{"compound": "ordered YAs0.5Sb0.5", "space_group": "#166", "method": "SevenNet-l3i5 (machine-learned potential)", "C44 [GPa]": 50.79, "isotropic Poisson ratio (VRH)": 0.291, "longitudinal acoustic velocity (polycrystalline average) [km/s]": 4.436, "transverse sound velocity vt of the polycrystalline aggregate [km/s]": 2.409, "ΘD (elastic) [K]": 265.2}
{"compound": "Fe4Pt4Ni", "space_group": "#139", "method": "EAM (force field)", "bulk modulus [GPa]": 202}
{"compound": "CuSn2Te3", "space_group": "#71", "system": "+1.2% axial strain in the [100] direction", "method": "r2SCAN", "theoretical E_gap [eV]": 0.00}
{"compound": "ordered ZnGe0.5Sn1.5O3", "space_group": "#8", "method": "AM05+U", "theoretical Eg^dir [eV]": 1.533}
{"compound": "RbKSrCr2O8", "space_group": "#160", "system": "+1.5% isotropic strain within the (0001) plane", "method": "r2SCAN", "effective mass of electrons [m_e]": 3.03}
{"compound": "Na4WO5", "space_group": "#79", "method": "SevenNet-l3i5 (machine-learned potential)", "remark": "without LO-TO splitting", "top zone-centre optical mode [1/cm]": 754}
{"compound": "Zr3InN", "space_group": "#221", "system": "-2% axial strain in the [001] direction", "method": "BEEF-vdW", "axial stress under uniaxial loading (tensile positive) [GPa]": -0.461}
{"compound": "Li3ScAs2", "space_group": "#164", "method": "r2SCAN+SOC", "theoretical E_gap [eV]": 0.00}
{"compound": "TiPdZn6", "space_group": "#12", "system": "at the lattice parameters of TiPdAu6", "method": "r2SCAN", "mean NN distance [angstrom]": 2.762, "average distance from the Zn site to its 12 nearest neighbors [angstrom]": 2.891}
{"compound": "Pb3ZnSSe3", "space_group": "#8", "method": "HSE06", "density [g/cm^3]": 6.904, "mean NN distance [angstrom]": 2.630, "a [angstrom]": 15.81, "lattice parameter b [angstrom]": 4.187, "lattice constant c [angstrom]": 7.222, "interaxial angle β in the conventional cell [°]": 105.8}
{"compound": "NiGe (nickel germanide)", "space_group": "#198", "system": "+1% axial strain in the [111] direction", "method": "r2SCAN", "volume [Å³/atom]": 12.8, "measured": "unstrained NiGe (Pnma): volume 13.40 Å³/atom (diffraction)"}
{"compound": "LaNi2In", "space_group": "#51", "method": "SevenNet-l3i5 (machine-learned potential)", "volume [Å³/atom]": 19.6}